Calculated properties

crystal	symmetry	case	method	remark	result	measured
ordered Mg₀.₅Cd₀.₅CuO₂	R3m	-	r2SCAN	-	net magnetization 0.25 μB per atom	-
InScGaAl2N5	Cm	-	r²SCAN+D3(BJ)	-	atomic volume 12.2 Å3/atom	-
Li3VS2Se2	Cmm2	-	PET-MAD-S 1.6 (machine-learned potential)	-	compression modulus 13 GPa	-
Mg₃Y	Pm3̄m	-	PBEsol	-	compression modulus 42 GPa	-
MgVO₃	Cmcm	-2% [001] uniaxial strain	SCAN+rVV10	-	net magnetization 0.20 μB per atom	-
PbN₃Cl	P2₁/m	+2.4% axial strain along [001] at fixed cross-section	PBEsol	-	minimum optical phonon frequency ω_min at the Γ point (imaginary modes negative) 27.95 1/cm; mean clamped-ion dielectric constant 5.389; isotropically averaged refractive index n(λ → ∞) 2.321	-
ordered K₁.₅Rb₀.₅Se₀.₅Te₀.₅	R3m	-	mBEEF	-	calculated energy band gap 2.71 eV	-
AgGaGeSe₄	I4̄	+2.4% [100] uniaxial strain	r2SCAN	-	atomic volume 25.7 Å3/atom	-
MnPtCu₂	I4/mmm	+1.5% [110] uniaxial strain	PBEsol+DMFT	-	max. long-lived d moment (PM state) 3.798 Bohr magnetons; maximum equal-time d-shell moment 3.909 Bohr magnetons	-
Pt3Ni2Cu	P4/mmm	-	PBEsol	without LO-TO splitting	highest optical phonon frequency at Γ 251 1/cm	-
KO	P-6m2	-	r2SCAN	-	atomic volume 18.3 Å3/atom	KO (Cmce): volume = 19.10 Å³/atom (diffraction)
Zr3TaC	Pm-3m	-	r²SCAN+D3(BJ)+SOC	-	density of states within about 0.2 eV of the Fermi energy 0.901 states/eV per atom	-
YV₂Al₄	I4/mmm	-	TPSS	-	formation energy from the elements -0.36 eV per atom	-
SnGe2	P-3m1	-	BEEF-vdW	-	density of states within about 0.2 eV of the Fermi energy 0.075 states/eV per atom	-
La2CuZnAl6	P4mm	-	r2SCAN	-	ρab (phonon-limited, 300 K) 14.90 μΩ cm; e-ph resistivity at 300 K (I ∥ c) 40.14 μΩ cm; λe-ph 0.200; electronic mean free path at T = 300 K 18.62 nm	-
ordered Cd₀.₇₅Hg₀.₂₅S₀.₅Se₀.₅	Pmm2	-	r2SCAN	-	atomic volume 27.2 Å3/atom	-